{"compound": "HfSnO4", "system": "(010) film, about 7 Å thick ({100} on the underlying tetragonal axes), with Se for the outermost O", "method": "DFT (PBEsol)", "ionization potential [eV]": 5.78}
{"compound": "AuTh", "space_group": "Cmcm, no. 63", "system": "+1.5% biaxial strain in the (001) plane", "method": "optB88-vdW", "density of states within about 0.4 eV of the Fermi level [states/eV per atom]": 1.006}
{"compound": "β-yttrium disilicate", "method": "DFT (PBE)", "energy of formation [eV per atom]": -3.23}
{"compound": "rokühnite (Cl2FeH4O2)", "system": "(110) slab, 11.5 Å thick film", "method": "DFT (PBE)", "distance between the film's outermost nuclei [Å]": 10.01, "shortest distance between two atoms [Å]": 0.976}
{"compound": "CaCdF4 (101) surface", "space_group": "P4/mmm, no. 123", "system": "12.7 Å thick film", "method": "revPBE+D3(BJ)", "electron affinity [eV]": 3.68}
{"compound": "Fe2Ni3 (10-11) surface", "space_group": "R-3m, no. 166", "system": "6.4 Å thick film", "method": "DFT (PBEsol)", "work function [eV]": 4.67}
{"compound": "alpha-cristobalite silica (100) surface", "space_group": "P4_12_12, no. 92", "system": "10.1 Å thick film", "method": "hybrid DFT (HSE06)", "ionization potential [eV]": 8.92, "experiment": "SiO2 (amorphous): ionisation energy = 9.4 eV"}
{"compound": "InP", "space_group": "I-4m2", "system": "under -1.5% of biaxial strain in the (001) plane", "method": "DFT (PBE)", "lattice constant a [Å]": 4.147, "lattice constant c [Å]": 6.054}
{"compound": "ordered Sn0.5Ge0.25Si0.25", "space_group": "P3m1, no. 156", "method": "DFT (r2SCAN)", "remark": "doubtful", "density of states within about 0.4 eV of the Fermi level [states/eV per atom]": 0.116}
{"compound": "ordered Ta0.75Nb0.25S2", "space_group": "P-3m1, no. 164", "system": "ultrathin sheet, 1L", "method": "r2SCAN+D3(BJ)", "work function [eV]": 5.28}
{"compound": "GeN4Sn2", "space_group": "I-42d, no. 122", "method": "SevenNet-l3i5 (machine-learned potential)", "volume [Å³ per atom]": 13.0}
{"compound": "BiCuSeO", "space_group": "P4/nmm", "system": "(100) surface, 7.9 Å film", "method": "DFT (r2SCAN)", "ionization potential [eV]": 4.40}
{"compound": "PrSbTe", "space_group": "P4/nmm, no. 129", "method": "DFT (PBEsol)", "energy of formation [eV per atom]": -1.17}
{"compound": "ordered Hg0.5Zn0.5Te (11-20) surface", "space_group": "R3m, no. 160", "system": "9.1 Å thick film", "method": "DFT (PBE)", "mean distance to the nearest neighbour [Å]": 2.688, "distance between the film's outermost nuclei [Å]": 7.628, "shortest distance between two atoms [Å]": 2.630}
{"compound": "HfSe4Ta", "space_group": "P-3m1, no. 164", "system": "neutral Hf-on-Ta antisite defect (Hf_Ta), vs. pure elements, 24 atoms/cell", "method": "rev-vdW-DF2", "remark": "doubtful", "defect formation energy [eV]": -1.66}
{"compound": "TiSiC2", "space_group": "P3m1", "system": "(11-20) surface, 9.7 Å film", "method": "DFT (r2SCAN)", "electron affinity [eV]": 3.21}
{"compound": "ordered In0.25Al0.75As (010) surface", "space_group": "Cm, no. 8", "system": "8.2 Å thick film", "method": "DFT (LDA)", "electron affinity [eV]": 4.23}
{"compound": "Cl6Tl2W (111) surface", "space_group": "Fm-3m, no. 225", "system": "17.4 Å thick film", "method": "r2SCAN+SOC", "theoretical band gap [eV]": 0.00}
{"compound": "palladium diarsenide (PdAs2)", "space_group": "C2/c, no. 15", "system": "(001) slab, 5.3 Å thick film", "method": "hybrid DFT (HSE06)", "theoretical band gap [eV]": 0.00}
{"compound": "OTi2Zr (100) surface", "space_group": "Cmmm, no. 65", "system": "7.0 Å thick film", "method": "DFT (r2SCAN)", "density of states within about 0.2 eV of the Fermi level [states/eV per atom]": 1.070}
{"compound": "niobium monoxide (NbO)", "space_group": "Pm-3m, no. 221", "method": "DFT (LDA)", "density of states within about 0.2 eV of the Fermi level [states/eV per atom]": 0.381}
{"compound": "AuAg3", "space_group": "P63/mmc", "system": "(0001) surface, 9.4 Å film", "method": "DFT (LDA)", "remark": "doubtful", "density of states within about 0.2 eV of the Fermi level [states/eV per atom]": 0.192}
{"compound": "ordered LiTa0.75Nb0.25O3", "space_group": "R3, no. 146", "method": "SevenNet-l3i5+D3(BJ) (machine-learned potential)", "energy of formation [eV per atom]": -2.69}
{"compound": "ordered Cd0.75Zn0.25Se", "space_group": "Cm, no. 8", "method": "DFT (PBEsol)", "hole mass (harmonic mean over directions) [m_e]": 0.174, "shear modulus (Hill average) [GPa]": 17.56, "Young's modulus (Hill average) [GPa]": 47.45, "Poisson's ratio (Hill average)": 0.351, "longitudinal speed of sound in a polycrystal [km/s]": 3.703}
{"compound": "L12 PtNi3", "space_group": "Pm-3m", "method": "DFT (r2SCAN)", "remark": "doubtful: it includes the strain energy of another functional's geometry", "energy of formation [eV per atom]": -0.08}
{"compound": "ordered AlP0.5Sb0.375As0.125", "space_group": "R3m, no. 160", "system": "neutral missing Sb atom (v_Sb), vs. pure elements, 32 atoms/cell", "method": "PET-OMat-S (machine-learned potential)", "defect formation energy [eV]": 2.67}
{"compound": "HfTaNbC3", "space_group": "Imm2", "system": "(010) surface, 4.5 Å film", "method": "rev-vdW-DF2", "density of states within about 0.2 eV of the Fermi level [states/eV per atom]": 0.402}
{"compound": "Sn4As3P", "space_group": "Pm-3m", "system": "Se substituting for P, 1 in 4", "method": "DFT (PBE)", "lattice constant a [Å]": 5.781, "mean distance from the doped site to its 6 nearest neighbours [Å]": 3.004, "change in volume per atom [%]": 1.224}
{"compound": "BiGeInTe4", "system": "Zr incorporated on the Bi sublattice (Zr_Bi) in a sheet, biaxial ε∥ = +1%, doping level 1 in 4", "method": "DFT (PBE)", "remark": "doubtful", "work function [eV]": 4.55}
{"compound": "AlCdHgPd", "space_group": "Pm, no. 6", "method": "DFT (PBEsol)", "density of states within about 0.4 eV of the Fermi level [states/eV per atom]": 0.327, "energy of mixing from PdCd2Al and PdHg2Al in the Pm structure [meV/atom]": -9.522}
{"compound": "CdZn4Se5", "space_group": "I-4m2", "system": "(100) surface, 4.1 Å film", "method": "DFT (LDA)", "theoretical band gap [eV]": 2.12, "experiment": "Cd0.2Zn0.8Se (alloy, zincblende, F-43m): band gap = 2.37 eV (film, 300 K, spectroscopic ellipsometry)"}
{"compound": "copper (Cu)", "system": "(311) slab, 4.3 Å thick film", "method": "DFT (LDA)", "mean distance to the nearest neighbour [Å]": 2.387, "distance between the film's outermost nuclei [Å]": 2.890, "shortest distance between two atoms [Å]": 2.387}